Task: estimate the GFN1-xTB (tight binding) result for nickel disilicide (Fm$\bar{3}$m, no. 225) (uniaxially strained by -2% along [110]).
Answer: E(ε) − E(0) -2.194 meV atom⁻¹ and uniaxial stress (tension positive) 1.619 GPa

Q: What does PBE+D3(BJ) give for B2NP (P-6m2)?
A: The lattice parameter along the a axis is 2.913 angstrom, the c-axis lattice parameter is 6.543 angstrom, the mass density is 2.300 g cm⁻³ and the avg. NN distance r$_{NN}$ is 1.682 angstrom.

Task: estimate the PET-OMat-S (machine-learned potential) result for Ru2IrNi (P-6m2).
Answer: formation enthalpy 0.1 eV per atom

Task: estimate the SCAN result for AuRuMoAl (F$\bar{4}$3m, no. 216) (under an applied pressure of 2 GPa).
Answer: DOS near E$_F$ (about ±0.2 eV) 0.696 states/eV per atom and mean magnitude of the group velocity on the Fermi surface 2.351 10⁵ m/s

Q: What does DFT-PBEsol give for ReWSr$_2$O$_6$ (Fm$\bar{3}$m, no. 225)?
A: The formation enthalpy is -2.3 eV per atom.

Task: estimate the DFT-PBEsol result for elemental silver.
Answer: DOS near E$_F$ (about ±0.2 eV) 0.262 states/eV per atom, mean magnitude of the group velocity on the Fermi surface 14.22 10⁵ m/s, isotropic shear modulus μ (Hill approximation) 35.27 GPa, VRH Young's modulus 96.29 GPa, C$_{11}$ 143.9 GPa and C$_{12}$ 106.5 GPa
In experiments on Ag (Fm-3m), the shear modulus is 28 GPa (approximate), the Young's modulus is 76 GPa (fcc), the C11 is 122.2 GPa (fcc, single crystal, 298 K, adiabatic) and the C12 is 90.7 GPa (fcc, single crystal, 298 K).

Q: What does r2SCAN+rVV10 give for FeVP$_2$S$_6$ (C2, no. 5)?
A: The calculated VBM–CBM gap is 1.0 eV.

Q: What does DFT-r2SCAN give for Nb$_2$TaK$_3$O$_9$ (Cm, no. 8)?
A: The effective mass of electrons is 0.54 m_e.

Task: estimate the DFT-PBEsol result for Pd$_5$La (P6/mmm, no. 191) ((0001) biaxial strain, ε = -3%).
Answer: DOS near E$_F$ (about ±0.2 eV) 0.712 states/eV per atom

Task: estimate the SevenNet-0 (machine-learned potential) result for palladium monogermanide (P2$_1$3, no. 198).
Answer: average volume per atom 16 Å³/atom
Experimentally, PdGe (Pnma) has a volume of 15.75 Å³/atom (diffraction).

Q: What does DFT-PBEsol give for tin antimonide (Pmna, no. 53) (ε$_{biax}$ = -3% in the (001) plane, all other strains zero)?
A: The avg. NN distance r$_{NN}$ is 2.969 angstrom, the distance from tin to the closest atom in its first coordination shell is 2.945 angstrom and the first-shell Sn bond distance (max.) is 3.131 angstrom.

Q: What does DFT-PBE give for Co$_3$Pt$_3$Fe$_2$ (P4mm, no. 99)?
A: The magnetic moment per atom is 1.5 μB per atom.

Task: estimate the DFT-PBEsol result for Ni$_2$PdCoFe$_6$ (P4mm, no. 99) (uniaxially strained by -3% along [100]).
Answer: DOS near E$_F$ (about ±0.2 eV) 0.899 states/eV per atom, spin polarization near the Fermi level -50.65 %, largest on-site spin moment 2.706 μ_B, E(ε) − E(0) 3.349 meV atom⁻¹ and uniaxial stress (tension positive) 0.119 GPa

Q: What does DFT-PBEsol give for Ga4AlP4As (Imm2) (+1.6% biaxial strain in the (001) plane)?
A: The effective mass of electrons is 0.31 m_e.

Task: estimate the DFT-PBEsol result for Zr6NbN7 (R-3m) (-1.5% biaxial strain in the (0001) plane, other dimensions held).
Answer: avg. NN distance r$_{NN}$ 2.235 angstrom, distance from niobium to the closest atom in its first coordination shell 2.200 angstrom and first-shell Nb bond distance (max.) 2.200 angstrom

Q: What does PBE+D3(BJ) give for ordered Ga$_{0.5}$Al$_{0.5}$P (P3m1, no. 156) (under an applied pressure of 1 GPa)?
A: The average volume per atom is 20 Å³/atom.

Q: What does PET-MAD-S 1.6 (machine-learned potential) give for Nb$_2$TaC$_3$ (R32, no. 155)?
A: The average volume per atom is 12 Å³/atom.

Task: estimate the DFT (LDA) result for ruthenium metal (Fm$\bar{3}$m, no. 225).
Answer: average volume per atom 13 Å³/atom
Experiment gives Ru (P63/mmc) a volume of 13.57 Å³/atom (diffraction).

Q: What does PBE+D3(BJ) give for Pt$_2$SnSe$_6$ (P$\bar{3}$m1, no. 164) (uniaxially strained by -2.4% along [1$\bar{1}$00])?
A: The lattice parameter along the a axis is 3.737 angstrom, the c-axis lattice parameter is 15.80 angstrom, the mass density is 8.409 g cm⁻³, the avg. NN distance r$_{NN}$ is 2.576 angstrom, the distance from platinum to the closest atom in its first coordination shell is 2.507 angstrom and the first-shell Pt bond distance (max.) is 2.535 angstrom.

Task: estimate the PBEsol0 result for HfMg$_2$SiO$_6$ (R3, no. 146).
Answer: calculated VBM–CBM gap 7.3 eV

Q: What does DFT-PBE give for Ge$_2$ZrO$_6$ (Immm, no. 71)?
A: The hole effective mass m$_h$* harmonically averaged over directions is 1.636 m_e.

Q: What does SevenNet-0 (machine-learned potential) give for Ni$_2$PdMn (I4/mmm, no. 139)?
A: The formation enthalpy is -0.1 eV per atom.

Task: estimate the DFT-PBEsol result for SnTlF$_3$ (Pm$\bar{3}$m, no. 221) (under an applied pressure of 1.5 GPa).
Answer: average volume per atom 19 Å³/atom

Q: What does DFT-PBEsol give for β-gallia (C2/m, no. 12) ((100) biaxial strain, ε = +3%)?
A: The average volume per atom is 11 Å³/atom.
Experiment gives unstrained Ga2O3 (C2/m) a volume of 10.44 Å³/atom (273 K, diffraction).

Q: What does DFT-PBEsol give for sodium calcium orthosilicate (I$\bar{4}$2m, no. 121)?
A: The hole effective mass m$_h$* harmonically averaged over directions is 3.691 m_e.

Task: estimate the DFT-PBE result for Zn$_3$Cd$_3$S$_5$Se (Cm, no. 8).
Answer: effective mass of electrons 0.14 m_e

Q: What does DFT-r2SCAN give for rock-salt lead(II) telluride (Fm$\bar{3}$m, no. 225) (under uniaxial strain of +2.4% in the [001] direction, other dimensions fixed)?
A: The E(ε) − E(0) is 6.472 meV atom⁻¹ and the uniaxial stress (tension positive) is 2.396 GPa.

Q: What does GFN1-xTB (tight binding) give for SnGe$_3$Si$_8$ (P3m1, no. 156) (under uniaxial strain of +2% in the [0001] direction, other dimensions fixed)?
A: The calculated VBM–CBM gap is 0.0 eV.

Q: What does DFT-PBEsol give for ordered Ba$_{0.5}$Ca$_{0.5}$TiO$_3$ (Cmcm, no. 63)?
A: The effective mass of electrons is 0.60 m_e.

Task: estimate the DFT (LDA) result for ordered InTe$_{0.25}$Se$_{0.5}$S$_{0.25}$ (P3m1, no. 156).
Answer: average volume per atom 29 Å³/atom

Task: estimate the DFT-r2SCAN result for Ga$_3$Sc$_2$YN$_6$ (Cm, no. 8) (in the YSc$_2$In$_3$N$_6$ lattice).
Answer: calculated lowest direct band-gap energy E$_{dir}$ 1.417 eV

Q: What does DFT-PBE give for Co3PtGeSi3 (R3) (+2.4% biaxial strain in the (0001) plane, other dimensions held)?
A: The avg. NN distance r$_{NN}$ is 2.364 angstrom, the distance from cobalt to the closest atom in its first coordination shell is 2.337 angstrom and the first-shell Co bond distance (max.) is 2.918 angstrom.